Simulation summary

cubic vacancy-ordered double perovskite rubidium hexaiodotellurate(IV) by HSE06+D3 -> calculated Eg^dir 2.08 eV
matlockite-type strontium chloride fluoride by r²SCANh -> shear modulus of a randomly oriented polycrystal 28.0 GPa, aggregate Young's modulus 71.7 GPa, isotropic Poisson ratio ν 0.281, elastic stiffness c11 95.8 GPa, elastic stiffness c12 28.6 GPa, elastic stiffness c13 42.0 GPa [experiment: C11 93.8 GPa (ultrasonic and Brillouin scattering), C12 29.6 GPa (ultrasonic and Brillouin scattering)]
bcc wolfram by HSE06 -> elastic stiffness c33 596 GPa, elastic stiffness c44 172 GPa, elastic stiffness c66 172 GPa [experiment: C44 160.6 GPa (bcc, 298 K)]
rock-salt cerium(III) nitride by rev-vdW-DF2 -> μ_spin(Ce) 0.28 μB
gamma-CuI [F-43m] by rVV10 -> shear modulus of a randomly oriented polycrystal 13.7 GPa, aggregate Young's modulus 37.1 GPa, isotropic Poisson ratio ν 0.352, elastic stiffness c11 51.9 GPa, elastic stiffness c12 36.5 GPa, elastic stiffness c13 36.5 GPa [experiment: C11 45.1 GPa (sphalerite), C12 30.7 GPa (sphalerite)]
Mn3Al2Si3O12 [Ia-3d] by vdW-DF2 -> calculated Eg^dir 2.30 eV
potassium lead chloride (KPb2Cl5) [P21/c, monoclinic] by MS2 (remark: it relaxed far from the starting structure; without LO-TO splitting) -> ω_max(Γ) 216 cm^-1
TiCl4 [P21/c] by PBEsol -> calculated Eg^dir 3.47 eV
SnGa4S7 [Pc, monoclinic] by rVV10 -> atomic volume 24 Å³/atom [experiment: volume 22.91 Å³/atom (293 K, diffraction)]
rock-salt BaO [Fm-3m] by revPBE -> calculated Eg 2.3 eV [experiment: band gap 3.9 eV]
ZrSiS [P4/nmm] by BEEF-vdW -> a-axis lattice constant 3.553 angstrom, length of lattice vector c 8.181 angstrom [experiment: a = 3.544, c = 8.055 Å (tetragonal layered, powder XRD)]
dilithium hexafluorozirconate (Li2ZrF6) [P-31m, trigonal] by RPBE -> calculated Eg^dir 6.77 eV
antifluorite dilithium selenide [Fm-3m, cubic] by BLYP -> a-axis lattice constant 6.074 angstrom [experiment: a = 6.017 Å (antifluorite)]
beta-Ga2Se3 [Cc], on the r2SCAN structure by r²SCANh -> calculated Eg 2.2 eV [experiment: band gap 1.98 eV (β, 300 K, electrical)]
schreibersite (triiron phosphide) by PBEsol -> enthalpy of formation -0.4 eV/atom [experiment: formation enthalpy -39.1 kcal/mol (298 K)]
ThCr2Si2-type Pd2BaAs2 [I4/mmm, tetragonal] by revPBE -> enthalpy of formation -0.7 eV/atom